First-principles data

## fluorite-type titanium dihydride, (110) facet, 14.1 Å slab
PBE results
surface energy γ: 1.63 J m-2

## indium(III) arsenide, film, in (110) orientation,, ~9 Å thick
PBE+D3 results
E_vac − E_VBM: 4.90 eV

## HfZrSe2Te2, sheet
PBEsol results
calculated bandgap energy: 0.00 eV

## arsenopyrite-type FeSbS, (010) facet, 11.7 Å slab
PBE results
remark: doubtful: it includes the strain energy of another functional's geometry
surface energy γ: 0.89 J m-2

## GeSc2Te4 [I-4m2, no. 119], Al at the Ge position (Al_Ge), site fraction 1/5
LDA results
remark: doubtful: it includes the strain energy of another functional's geometry
substitution energy E_sub: -0.17 eV

## GeSi2C2Sn [Cm, no. 8], (010) facet, 3.5 Å slab
PBE results
E_vac − E_VBM: 4.97 eV

## Na4ZrCO6 [C2, no. 5], (100) facet, 9.3 Å slab
PET-MAD-S 1.6+D3(BJ) (machine-learned potential) results
surface energy γ: 0.71 J m-2

## Ni2HgSi [P4/mmm, no. 123], (110) facet, 12.1 Å slab
SevenNet-l3i5 (machine-learned potential) results
surface energy γ: 0.53 J m-2

## AuCuSn2, (10-10) film, about 7 Å thick, with Sb for the outermost Sn
PBEsol results
mean density of states in a window of roughly ±0.2 eV centred on E_F: 0.419 states/eV per atom

## C14 Laves phase Be2Cr, (10-10) facet, 3.6 Å slab
MACE-MPA-0 (machine-learned potential) results
surface energy γ: 2.94 J m-2

## ilmenite-type lithium tantalate
HSE06 results
calculated bandgap energy: 5.94 eV
lab value: LiTaO3 (near-stoichiometric ferroelectric LiTaO3, R3c): optical gap 4.7 eV (UV-visible-NIR absorption)

## germanium, (001) facet, H-terminated 4.3 Å slab
r²SCAN results
CBM depth below vacuum: 2.99 eV

## RuFeBr6 [R3, no. 146]
rev-vdW-DF2 results
remark: doubtful
net spin moment: 0.46 Bohr magnetons per atom

## Ti2Cl3Br3, Pb substituting for Ti in a sheet, 1 in 8
r²SCAN+rVV10 results
work function Φ: 5.69 eV

## Sr2Pd3Pt [R-3m, no. 166]
AM05 results
remark: doubtful: it includes the strain energy of another functional's geometry
mixing enthalpy with respect to Fd-3m SrPt2 and Fd-3m SrPd2: -4.584 meV per atom

## α-zirconium [P6_3/mmc, no. 194], (11-20) facet, 6.5 Å slab
PBEsol results
remark: doubtful: it includes the strain energy of another functional's geometry
surface energy γ: 1.97 J m-2
lab value: Zr (α (hcp), P63/mmc): mean surface energy 1.9 J/m²